The (010) surface of Al2GaP2As (Imm2, No. 44) (thickness t = 3.9 Å) was studied in rev-vdW-DF2, where its ionization energy equals 5.88 eV. Ca4RhPd3 (P4/mmm, No. 123) was studied in OFR2, where its average DOS within approximately ±0.4 eV of the Fermi level equals 0.396 states/eV per atom. The (110) surface of HfPd2Ag (P4/mmm, No. 123) (thickness t = 4.8 Å) was studied in r²SCAN+SOC, where its average DOS within approximately ±0.2 eV of the Fermi level equals 0.423 states/eV per atom. BaSrRu2O6 (Imm2, No. 44) was studied in r2SCAN, where its net spin moment equals 0.40 μB/atom. Within r²SCAN+rVV10, the (11-20) surface of NiCuF6 (R-3, No. 148) (thickness t = 12.2 Å) (remark: doubtful: the run may have ended in a false, metastable or unconverged electronic or spin state) is found to have an electron affinity of 9.02 eV. A neutral As vacancy (site 4 of 6) in In8PAs6Sb (Cm) (32-atom cell, from the pure elements) was studied in r²SCAN+D4 (remark: doubtful: it includes the strain energy of another functional's geometry), where its ΔEf equals 2.57 eV. Within r2SCAN, the (110) surface of La5CS4 (I4/m) (19.3 Å film) is found to have a surface energy γ of 0.84 J/m^2. Within LDA, CdTe (Pnma, No. 62) (remark: doubtful: it includes the strain energy of another functional's geometry) is found to have a formation energy of -0.22 eV per atom. In the lab, CdTe (F-43m) shows a formation enthalpy of -92.5 kJ/mol (single crystal, 298 K). InGa3PSb3 (P1, No. 1) was studied in r2SCAN, where its cell volume per atom equals 28.1 Å³ per atom. Within r²SCAN-L, CrPd4Au4 (I4/mmm) (remark: not the ground state) is found to have an average DOS within approximately ±0.4 eV of the Fermi level of 0.710 states/eV per atom, an electron spin polarization in an energy window around EF of 38.65 % and a largest atomic spin magnetic moment of 3.406 Bohr magnetons. Within r²SCAN+D3(BJ), a nanosheet of Pd3V2S8 (P-3m1, No. 164) (1L) is found to have an ionization energy of 7.15 eV. Within v2-sregTM, LiMn2Rh3 (P4/mmm) is found to have a net spin moment of 1.22 μB/atom. Within PBEsol, the (0001) surface of Mn3Ga4 (R-3m, No. 166) (thickness t = 6.5 Å) is found to have a surface energy γ of 1.56 J/m^2. Mg4Se2I3Br (Cm) was studied in PET-OMAD-S+D3(BJ) (machine-learned potential), where its bulk modulus B0 equals 31 GPa. Within HSE06, In5AlAsP5 (R3, No. 146) is found to have a density ρ of 4.577 g/cm^3, a mean NN distance of 2.480 Å, a lattice parameter a of 7.157 Å, a unit cell dimension c of 20.39 Å, an average bond length from As to its 4 closest atoms of 2.580 Å and an average bond length from P to its 4 closest atoms of 2.529 Å. Within r2SCAN, the (0001) surface of In2Te (P-3m1, No. 164) (thickness t = 11.0 Å) is found to have a mean NN distance of 3.142 Å, a film thickness t from the outermost nuclear positions of 9.136 Å and a shortest nearest-neighbor distance of 3.130 Å. The (110) surface of Sc4AsSe4 (I4/m, No. 87) (thickness t = 12.0 Å) was studied in r²SCAN+rVV10, where its electron work function equals 3.79 eV. Within revM06, In6ReO12 (R-3, No. 148) is found to have a calculated energy separation between the highest filled and lowest empty states of 3.285 eV and a largest atomic spin magnetic moment of 0.895 Bohr magnetons. Within PBEsol, FeCoPt2Ni3 (P2/m, No. 10) is found to have a net spin moment of 1.01 μB/atom. The (111) surface of Cs2PoI6 (Fm-3m) (6.8 Å film) was studied in LAK (remark: doubtful: it includes the strain energy of another functional's geometry), where its surface energy γ equals 0.09 J/m^2. YGeS (I4/mmm, No. 139) was studied in AM05, where its average DOS within approximately ±0.4 eV of the Fermi level equals 0.374 states/eV per atom. Nb2Pt3S6Se4 (P3m1, No. 156) was studied in r²SCAN+rVV10, where its average DOS within approximately ±0.4 eV of the Fermi level equals 0.283 states/eV per atom. Within HSE06, YGaF6 (Fm-3m, No. 225) is found to have a formation energy of -3.57 eV per atom. Within r²SCAN-L, Au4Ag (I4/m, No. 87) is found to have an average DOS within approximately ±0.4 eV of the Fermi level of 0.268 states/eV per atom. The (101) surface of Sc4ZrCu5 (P4/mmm, No. 123) (thickness t = 12.6 Å) was studied in HISS, where its calculated electronic band gap equals 0.00 eV. Within r²SCAN+SOC, Ga substituting for Zn in Ir3Zn (I4/mmm) (1 in 8) is found to have an average DOS within approximately ±0.4 eV of the Fermi level of 0.581 states/eV per atom. MnGaGe (I4/mmm, No. 139) was studied in rVV10+SOC, where its net spin moment equals 0.53 μB/atom. Experimentally, MnGaGe (P4/nmm) has a saturation moment per atom of 0.5533 μB (4.2 K, saturation magnetization). The (100) surface of CaYAgS3 (P21/m) (21.9 Å film) was studied in HISS, where its calculated electronic band gap equals 2.04 eV. The (10-10) surface of Zr6SiSb2 (P-62m, No. 189) (thickness t = 6.5 Å) was studied in vdW-DF2 (remark: doubtful: it includes the strain energy of another functional's geometry), where its surface energy γ equals 1.20 J/m^2. Within HSE03, Cu substituting for Ti (15-fold site) in Ti5Ge3 (P63/mcm) (1 in 20) is found to have an average DOS within approximately ±0.4 eV of the Fermi level of 0.484 states/eV per atom. Within vdW-DF2, a neutral missing selenium atom (site 8 of 8) in Hf2ZrTiSe8 (P1, No. 1) (24-atom supercell, elemental reference states) (remark: doubtful: it includes the strain energy of another functional's geometry) is found to have a ΔEf of 3.13 eV. The (010) surface of Cd3S2Te (Fdd2) (12.8 Å film) was studied in HSE06, where its electron affinity equals 4.05 eV.